{"formula": "hexagonal molybdenum diselenide (0001) deposited on rhombohedral alumina (0001)", "xc": "r2SCAN+rVV10 with HSE06 band edges", "valence offset (film less substrate) [eV]": 2.03, "conduction offset (film less substrate) [eV]": -4.77}
{"formula": "C49 zirconium disilicide (010) contact on cubic chromium nitride (100)", "xc": "r2SCAN+rVV10 with HSE06 band edges", "remark": "this method failed a lab check: a barrier's change between two metals on one substrate", "electron barrier [eV]": 0.398, "hole barrier [eV]": 1.22}
{"formula": "fcc platinum (110)/β-YSF (0001) junction, coincidence cell 3", "xc": "r2SCAN+rVV10", "shortest distance across [Å]": 2.20, "interface dipole [eV]": -1.40}
{"formula": "Im-3m K(100) on Fm-3m LiF(100)", "xc": "r2SCAN+rVV10", "remark": "this method failed a lab check: work of separation", "work of separation [J/m²]": 0.108}
{"formula": "t-aluminium fluoride", "observed": "AlF3 (R-3c): bulk modulus = 53.06 GPa (powder, 295 K, diamond-anvil X-ray diffraction)", "xc": "DFT (r2SCAN)", "bulk modulus [GPa]": 118}
{"formula": "cubic scandium monoselenide (100)/cubic rubidium selenide (110) junction", "xc": "r2SCAN+rVV10", "shortest distance across [Å]": 2.76, "interface dipole [eV]": 1.44}
{"formula": "face-centered cubic silver (100)/orthorhombic K2PtS2 (011) junction", "xc": "r2SCAN+rVV10", "shortest distance across [Å]": 2.72, "interface dipole [eV]": 2.10}
{"formula": "tetragonal pentatungsten trisilicide (100)/orthorhombic titanium digermanide (111) junction", "xc": "r2SCAN+rVV10", "work of separation [J/m²]": 2.70, "shortest distance across [Å]": 2.47, "contact potential [eV]": -0.0508}
{"formula": "MoSi2N4 on In2Se3-tet", "xc": "r2SCAN+rVV10", "binding energy [meV/Å²]": 15.9, "spacing [Å]": 3.36, "interface dipole [eV]": -0.107}
{"formula": "Fe on amorphous Al2O3", "xc": "DFT (r2SCAN)", "remark": "a learned potential made the glass", "work function of the parted electrode [eV]": 4.02, "unrelaxed work of separation [J/m²]": 2.07}
{"formula": "cubic scandium nitride (100)/orthorhombic Na2PtO2 (001) junction, coincidence cell 2", "xc": "r2SCAN+rVV10", "work of separation [J/m²]": 0.746, "shortest distance across [Å]": 2.38, "interface dipole [eV]": 1.57}
{"formula": "tetragonal Sr4As2O (110)/titanium dioxide (110) (P4_2/mnm) junction", "xc": "r2SCAN+rVV10", "work of separation [J/m²]": 0.860, "shortest distance across [Å]": 2.49, "interface dipole [eV]": -2.68}
{"formula": "cubic LaMg2 (111)/orthorhombic platinum silicide (100) junction", "xc": "r2SCAN+rVV10", "work of separation [J/m²]": 3.17, "shortest distance across [Å]": 2.62, "contact potential [eV]": -1.99}
{"formula": "B2 VTc (100) contact on orthorhombic aluminum tetraoxycarbide (010)", "xc": "r2SCAN+rVV10 with HSE06 band edges", "remark": "this method failed a lab check: a barrier's change between two metals on one substrate", "electron barrier [eV]": 1.86, "hole barrier [eV]": 3.34}
{"formula": "melilite-type Ba2MgGe2O7", "xc": "DFT (r2SCAN)", "work of adhesion to Ag(111) by r2SCAN [J/m²]": 0.18, "energy of the interface with Ag(111) by r2SCAN [J/m²]": 1.60, "wetting ratio with Ag(111) by r2SCAN": 0.10}
{"formula": "ruthenium dioxide (110)/1L hafnium diselenide contact", "xc": "r2SCAN+rVV10 with HSE06 band edges", "remark": "this method failed a lab check: a barrier's change between two contacts, against spectra", "electron barrier [eV]": 0.743, "hole barrier [eV]": 0.393}
{"formula": "LaTiN2", "sg": "Pmmn", "xc": "DFT (r2SCAN)", "volume [Å³/atom]": 14.0}
{"formula": "P63/mmc Mg(10-11) on F-43m TiPtGe(110)", "xc": "r2SCAN+rVV10", "remark": "this method failed a lab check: work of separation", "work of separation [J/m²]": 2.38}
{"formula": "nickel (111) on a tungsten trioxide (001) substrate", "xc": "r2SCAN+rVV10 with HSE06 band edges", "electron barrier [eV]": 0.206}
{"formula": "rutile ruthenium dioxide (100) contact on hexagonal calcium monophosphide (10-10)", "xc": "r2SCAN+rVV10 with HSE06 band edges", "remark": "this method failed a lab check: a barrier's change between two metals on one substrate", "electron barrier [eV]": 0.838, "hole barrier [eV]": 0.189}
{"formula": "Ba2Ga3Ge", "sg": "P-6m2", "xc": "DFT (r2SCAN)", "net moment [μB/atom]": 0.00}
{"formula": "gallium selenide (0001) (P6_3/mmc) deposited on spinel silver molybdate (111)", "xc": "r2SCAN+rVV10 with HSE06 band edges", "valence offset (film less substrate) [eV]": -0.104, "conduction offset (film less substrate) [eV]": -1.81}
{"formula": "hexagonal nickel antimonide (10-11)/cubic indium phosphide (100) junction", "xc": "r2SCAN+rVV10", "shortest distance across [Å]": 2.20}
{"formula": "Gd3Si5/silicon (110) contact", "xc": "r2SCAN with HSE06 band edges", "remark": "this method failed a lab check: a barrier's change on adding atoms; 4f levels left out", "electron barrier [eV]": 0.416, "hole barrier [eV]": 0.703}
{"formula": "rock-salt indium monotelluride (100)/tetragonal boron arsenate (100) junction", "xc": "r2SCAN+rVV10", "remark": "this method failed a lab check: work of separation", "work of separation [J/m²]": 0.232}
{"formula": "Fe7Al", "sg": "I4/mmm", "xc": "DFT (r2SCAN)", "net moment [μB/atom]": 2.20}
{"formula": "rhombohedral Ba2BiSbO6 (01-12)/monoclinic gallium oxide (100) junction, coincidence cell 2", "xc": "r2SCAN+rVV10", "shortest distance across [Å]": 1.89}
{"formula": "rhombohedral GST124 (0001) deposited on cubic rubidium selenide (111)", "xc": "r2SCAN+rVV10 with HSE06 band edges", "valence offset (film less substrate) [eV]": 0.00577, "conduction offset (film less substrate) [eV]": -2.40}
{"formula": "Pnma BeAl2O4(100) on Pnma GeSe(100)", "xc": "r2SCAN+rVV10 with HSE06 band edges", "valence offset (film less substrate) [eV]": -3.22, "conduction offset (film less substrate) [eV]": 3.86}
{"formula": "fcc gold (110)/orthorhombic Sr2SnS4 (010) junction", "xc": "r2SCAN+rVV10", "remark": "this method failed a lab check: work of separation", "work of separation [J/m²]": 0.874}
{"formula": "I41/a NbO2(100) on Imma MgB7(011)", "xc": "r2SCAN+rVV10", "work of separation [J/m²]": 2.30, "shortest distance across [Å]": 1.41, "interface dipole [eV]": -0.694}
{"formula": "cubic Nb3Pt (110)/fcc copper (100) junction, coincidence cell 4", "xc": "r2SCAN+rVV10", "work of separation [J/m²]": 3.87, "shortest distance across [Å]": 2.64, "contact potential [eV]": -0.428}